Na₂Y₂Sb₂O in #139 by r2SCAN+rVV10 => V/N 22.6 Å³/atom
Ba₅Ta₄O₁₅ (barium tantalum oxide) in #164 by r2SCANh => V/N 14.3 Å³/atom [lab value: volume 14.29 Å³/atom (298 K, diffraction)]
TiFeNi2 in P4/mmm by r2SCAN => V/N 11.8 Å³/atom
1T-chromium ditelluride by r2SCAN+rVV10 => V/N 26.0 Å³/atom
YF₃ (yttrium(III) fluoride) in #59 by r2SCAN => V/N 11.6 Å³/atom [lab value: YF3 (Pnma): volume 11.96 Å³/atom (diffraction)]
BaC4 in Cmcm by r2SCAN => V/N 15.1 Å³/atom
Cs₃MnSiO₅ in #26 by r2SCAN+U => V/N 21.6 Å³/atom
MgIn₂Te₄ (magnesium indium telluride) in #82 by rev-vdW-DF2 => V/N 35.5 Å³/atom
Mg2NiFeO4 in Imma by r2SCAN+U => V/N 9.5 Å³/atom
Ti-Ag compound Ti₁₁Ag₆ in #139 by r2SCAN => V/N 17.1 Å³/atom
PdICl in #148 by r2SCAN+rVV10 => V/N 27.2 Å³/atom
ThTe₂Se in #11 by HSEsol => V/N 32.3 Å³/atom
Li4Ni3Fe4O11 in C2/m by r2SCAN+U => V/N 8.9 Å³/atom
NaLiNi₂F₆ (sodium lithium nickel fluoride) in #146 by r2SCAN+U => V/N 10.9 Å³/atom
chalcopyrite silver thioaluminate by r2SCAN => V/N 21.2 Å³/atom [lab value: volume 20.80 Å³/atom (diffraction)]
SrCu₂O₃ (strontium copper oxide) in #123 by r2SCAN => V/N 12.9 Å³/atom
Li2TiSiO5 in P-1, no spin by r2SCAN+U => V/N 10.6 Å³/atom
GdNb₃WC₅ (gadolinium niobium tungsten carbide) in #160 by r2SCAN => V/N 11.8 Å³/atom
NiAsP in P21 by r2SCAN => V/N 14.7 Å³/atom
ThSnI₆ (thorium tin iodide) in #163 by r2SCAN+rVV10 => V/N 43.4 Å³/atom
CrSb (chromium monoantimonide) in #129 by r2SCAN => V/N 21.1 Å³/atom [lab value: CrSb (P63/mmc): volume 19.88 Å³/atom (diffraction)]
AcOF in R-3m by r2SCAN+rVV10 => V/N 17.6 Å³/atom
KFeH₃ (potassium iron hydride) in #194, ISPIN = 1 by PBE => V/N 12.5 Å³/atom
NaLiP₂O₆ in #21 by HSE06 => V/N 13.7 Å³/atom